First-principles data

When ordered Sn0.5Ge0.5O2 (I-4m2) (-0.8% (001) biaxial strain) is calculated with GW (G₀W₀@r2SCAN), the calculated smallest direct gap is 4.242 eV.
When Ag2Se (Pnma) is calculated with r2SCANh (remark: doubtful), the calculated smallest direct gap is 0.476 eV. In experiments on Ag2Se (orthorhombic, P212121), the band gap is 0.15 eV.
We ran SCAN+rVV10 on chalcopyrite SnZnP2 (I-42d) ((100) biaxial strain, ε_∥ = +2.4%, ε_⊥ = 0) and found that its calculated smallest direct gap is 0.768 eV. When unstrained SnZnP2 (chalcopyrite, I-42d) is measured, the band gap is 1.6 eV (direct, approximate value).
We ran vdW-DF2 on Ca2NH (P-3m1) and found that its calculated smallest direct gap is 1.934 eV.
When 6H-SiC (P63mc) (+2.4% biaxial strain in the (0001) plane) is calculated with evGW0@PBEsol, the calculated smallest direct gap is 4.117 eV. As measured, unstrained SiC (3C, F-43m) has a smallest direct gap of 5.8 eV (X5v-X1c critical point transition, assigned with band calculation, reflectivity).
We ran DD-r2SCANH on Cd3HgS2Se2 (R3m) (+3.38% shear strain between [0001] and [11-20]) and found that its calculated smallest direct gap is 1.189 eV.
We ran HSEsol on WO2F2 (Cmcm) and found that its calculated smallest direct gap is 5.461 eV.
When InSbGeTe4 (R3m) is calculated with rVV10 (remark: doubtful: the gap is so narrow that the bands may be crossed or inverted), the calculated smallest direct gap is 0.576 eV.
When MgCdZn3Te5 (R3m) is calculated with HISS+SOC, the calculated smallest direct gap is 2.061 eV.
When Ga4HgP4Se (R3m) (+1.5% (0001) biaxial strain) is calculated with DD-r2SCANH+SOC, the calculated smallest direct gap is 1.570 eV.
When Ga6As5Sb (Pmm2) is calculated with hybrid DFT (HSE06), the calculated smallest direct gap is 0.972 eV.
When FeSi-type RuGe is calculated with WC (remark: doubtful: the gap is so narrow that the bands may be crossed or inverted), the calculated smallest direct gap is 0.233 eV. As measured, it has a band gap of 0.15 eV (B20 cubic, ceramic, electrical resistivity).
We ran M06-2X on GaHg2AgSe3S (Cm) and found that its calculated smallest direct gap is 3.292 eV.
When Sr2P2O7 (C2/m) ([001], [010] shear strain component = +2.25%) is calculated with hybrid DFT (HSE06), the calculated smallest direct gap is 7.014 eV.
When AlBaLiSb2 (I-4m2) is calculated with ωB97X, the calculated smallest direct gap is 4.666 eV.
When Sr3P2 (P-3m1) is calculated with revM06, the calculated smallest direct gap is 2.842 eV.
When ordered Mg0.2Hg0.8Se0.8Te0.2 (I-4m2) ((001) biaxial strain, ε_∥ = +3.6%, ε_⊥ = 0) is calculated with HISS+SOC, the calculated smallest direct gap is 0.278 eV, the strain energy is 25.14 meV per atom and the average in-plane stress (σ_xx + σ_yy)/2 (tensile > 0) is 3.554 GPa.
We ran r2SCANh on TiMgCu2S2Se2 (Fmm2) and found that its calculated smallest direct gap is 1.599 eV.
When Ba3SrAg4Se6 (Cm) (-1% biaxial strain in the (100) plane) is calculated with B3PW91, the calculated smallest direct gap is 2.320 eV.
When FrNS3 (R3m) is calculated with hybrid DFT (HSE06) (remark: doubtful: the cell may not be fully relaxed), the calculated smallest direct gap is 0.964 eV.
We ran HSE06+D3(BJ) on Sn3SeS5 (P3m1) (+0.75% (0001) biaxial strain) and found that its calculated smallest direct gap is 2.160 eV, its strain energy is 1.268 meV per atom and its average in-plane stress (σ_xx + σ_yy)/2 (tensile > 0) is 1.203 GPa.
We ran WC on ScBaGeF (P4/nmm) and found that its calculated smallest direct gap is 0.556 eV.
We ran r2SCANh on NaHSe (R3m) and found that its calculated smallest direct gap is 3.774 eV.
We ran CAM-B3LYP on CsRbAuBi (Ama2) and found that its calculated smallest direct gap is 3.636 eV.
When Cd3BeMg2Te6 (P3m1) is calculated with DFT-PBEsol, the calculated smallest direct gap is 1.113 eV.
We ran RS-DDH on Cd3BeS2Se2 (R3m) and found that its calculated smallest direct gap is 2.009 eV.
We ran hybrid DFT (HSE06) on TaLaCa2O6 (C2/m) and found that its calculated smallest direct gap is 5.171 eV.
When GeSi2 (I-4m2) is calculated with WC, the calculated smallest direct gap is 0.518 eV.
We ran hybrid DFT (HSE06) on Li4AgNBr2 (R-3m) and found that its calculated smallest direct gap is 1.549 eV, its reciprocal of the direction-averaged inverse hole effective mass is 0.997 mₑ, its modulus of rigidity (Hill average) is 16.57 GPa, its Young's modulus (Voigt–Reuss–Hill average) is 43.62 GPa, its elastic constant C11 is 64.03 GPa and its elastic constant C12 is 28.39 GPa.
We ran hybrid DFT (HSE06) on WCd2MgO6 (R3) (under 10 GPa pressure) and found that its calculated smallest direct gap is 4.220 eV.
When SiBr4 (I-42m) (under 4 GPa pressure) is calculated with evGW@r2SCAN, the calculated smallest direct gap is 7.154 eV.
When ordered PbHf0.5Ti0.5O3 (Imm2) (under 4 GPa pressure) is calculated with DFT (r2SCAN), the calculated smallest direct gap is 2.307 eV.